Computed values

r²SCAN run on KAlTiO4 (P31c) finished: net spin moment = 0.0 μ_B/atom
r²SCAN+rVV10 run on CuAu-ordered Ga2SbAs (P-4m2) finished: lattice contribution to the thermal conductivity along a at room temperature (Boltzmann transport, r2SCAN functional) = 28.29 W m-1 K-1, κL along b at room temperature (r2SCAN, phonon BTE) = 28.29 W m-1 K-1, c-axis lattice thermal conductivity at room temperature from the Boltzmann transport equation with r2SCAN = 24.40 W m-1 K-1, phonon mean free path at 50% cumulative lattice thermal conductivity at room temperature (BTE, r2SCAN) = 209.5 nm, isotopically pure average lattice thermal conductivity at room temperature (r2SCAN, BTE) = 27.51 W m-1 K-1, relative weight of four-phonon processes in the scattering of heat-conducting phonons at room temperature (r2SCAN Boltzmann transport) = 13.0 %
Boltzmann equation in the hybrid HSE06, with Ga's mass set to 27 run on Ca3Ga2P4 (C2/c), temperature: 300, mass of: Ga, mass: 27.0 finished: direction-averaged lattice thermal conductivity κ_lat at room temperature from the HSE06 phonon BTE with one element's atomic mass altered = 2.01 W m-1 K-1, κL along the highest-κL direction with one element's mass modified (BTE, HSE06, 300 K) = 2.17 W m-1 K-1, phonon thermal conductivity κph in the lowest-κ direction at room temperature, from the Boltzmann equation with the HSE06 hybrid functional and a modified mass for one element = 1.71 W m-1 K-1, ratio of maximum to minimum directional lattice thermal conductivity at room temperature from the Boltzmann transport equation with HSE06 and a modified atomic mass for one element = 1.27, directionally averaged lattice thermal conductivity of the isotopically pure crystal at room temperature from the Boltzmann transport equation using HSE06, with an altered atomic mass for one element = 2.02 W m-1 K-1, phonon ⟨Γ/ω⟩ at room temperature (HSE06, BTE, modified mass for one element) = 2.66 %
r²SCAN, from the optical spectrum run on V6MoMn (R-3m) finished: intraband plasma frequency = 4.40 eV
rev-vdW-DF2 run on Y3Ti2N4 (P-3m1) finished: density ρ = 5.62 g/cm³, formation energy with respect to competing phases = 191 meV atom⁻¹, DOS(EF) = 0.54 per eV per atom
PBEsol run on Ca3Rh2Bi3 (Cmcm) finished: density ρ = 7.96 g/cm³, DOS(EF) = 0.51 per eV per atom
r²SCAN+rVV10 run on Cu7Ag3 (P4/mmm) finished: average interband ε2 from 800 to 2500 nm = 8.9, average 700–1350 nm optical absorption per particle volume for a small spherical nanoparticle in water = 1.1 μm² per μm³, average 400–700 nm optical absorption per particle volume for a small spherical nanoparticle in water = 29.5 μm² per μm³
r²SCAN run on kesterite-type Cu2ZnGeSe4, temperature: 300 finished: c-axis lattice thermal conductivity at room temperature from the Boltzmann transport equation with r2SCAN = 6.36 W m-1 K-1; vs experiment: Cu2ZnGeSe4 (phase not stated): thermal conductivity = 3.21 W/(m K) (300 K)
Meep, on r²SCAN+U with the gap of G0W0@r²SCAN run on RbTlTe (Pnma), gap: G0W0, wavelength: 365, period: 100, width: 30, height: 150 finished: wire-grid polarisation extinction ratio for 365 nm light = 17.1 dB, TM transmittance of the wire-grid polarizer at 365 nm = 73 %
r²SCAN run on MgGaAl (Pnma), (210)-oriented surface finished: work function Φ = 4.0 eV
r²SCAN run on spiroffite (Mn2Te3O8) finished: V/N = 16 Å³ per atom; vs experiment: volume = 15.67 Å³/atom (diffraction)
strained cells' stresses (r²SCAN+rVV10) run on Sr3CeS7 (Imm2) finished: longitudinal elastic constant cl (input to AMSET) = 89 GPa
HSE06 run on BeSnAsP (Cc) finished: theoretical minimum vertical gap between the valence and conduction bands = 1.56 eV
rev-vdW-DF2 run on Ba(BF4)2 (C2/m) finished: enthalpy of formation = -3.3 eV/atom
r²SCAN+rVV10 run on Pr2BiN (P4/nmm) (remark: 4f moments left out) finished: net spin moment = 0.0 μ_B/atom
perturbation theory (r²SCAN) run on HgZn2Se3 (Imm2), temperature: 600, bands: hse06, carriers: electrons, doping: 19 finished: ion-clamped dielectric constant passed to AMSET = 7.8
perturbation theory (r²SCAN) run on ZnTeO4 (P2/c) finished: ion-clamped dielectric constant passed to AMSET = 4.3
r²SCAN run on TbFe2Ge2 (I4/mmm), (105)-oriented surface finished: work function Φ = 3.8 eV
r²SCAN run on Ni14AlSn (P4/mmm) (remark: the magnetic order is undecided) finished: maximum on-site magnetic moment = 0.93 μ_B, magnetic polarization J = 0.52 T, absolute value of the spin polarization at EF = 73 %, ferromagnetic stabilization energy relative to the lowest competing magnetic order = 2 meV per magnetic atom
HSE06 run on CaMg14ZnO16 (I4/mmm) finished: net spin moment = 0.0 μ_B/atom
r²SCAN run on Pd2PtCu (Cmmm), (010)-oriented surface finished: surface energy σ = 1.9 J m⁻²
r²SCAN run on Sc2Ni2Ge3 (Cmcm) finished: V/N = 16 Å³ per atom
HSE06 run on CuHg2InS4 (I-42m), temperature: 300 finished: κL,c (300 K, BTE, HSE06) = 1.53 W m-1 K-1
r²SCAN+rVV10 run on CdAs2 (I4122) finished: V/N = 25 Å³ per atom
r²SCANh, of the electrons alone, at long wavelengths run on Na3B3As2O9 (P21/c) finished: birefringence = 0.215, n = 1.693
r²SCAN run on SrNi5As3 (Cmcm), (130)-oriented surface, no spin finished: work function Φ = 4.0 eV
r²SCAN+rVV10 run on NaTaN2 (Fd-3m) finished: V/N = 11 Å³ per atom
r²SCAN run on MgTeO4 (P21/c), temperature: 300 finished: c-axis lattice thermal conductivity at room temperature from the Boltzmann transport equation with r2SCAN = 24.61 W m-1 K-1, increase in κL from natural abundance to isotopically pure at room temperature in r2SCAN = 2.82 %
G0W0@PBEsol run on Fe5Ir (Cmmm) finished: τe at 2 eV (G₀W₀, PBEsol starting point) = 3.8 fs, PBEsol+G₀W₀ inelastic mean free path (IMFP) of 2 eV electrons = 1.2 nm, PBEsol+G₀W₀ inelastic mean free path (IMFP) of 5 eV electrons = 1.1 nm, PBEsol+G0W0 quasiparticle lifetime of holes 2 eV below the Fermi level = 3.3 fs, PBEsol+G₀W₀ inelastic mean free path (IMFP) of 2 eV holes = 0.8 nm, majority/minority spin ratio of the hot-electron mean free path at 2 eV from one-shot GW on top of PBEsol = 12.5
r²SCAN+rVV10 run on Hf2Te (C2/m), (001)-oriented surface finished: surface energy σ = 0.8 J m⁻²
r²SCAN run on Ag6(TeO6)(O2) (R-3) finished: modulus of rigidity (G) = 11 GPa, modulus of elasticity in tension = 30 GPa
r²SCAN+rVV10 run on GeNb2O6 (C2/c) finished: enthalpy of formation = -2.6 eV/atom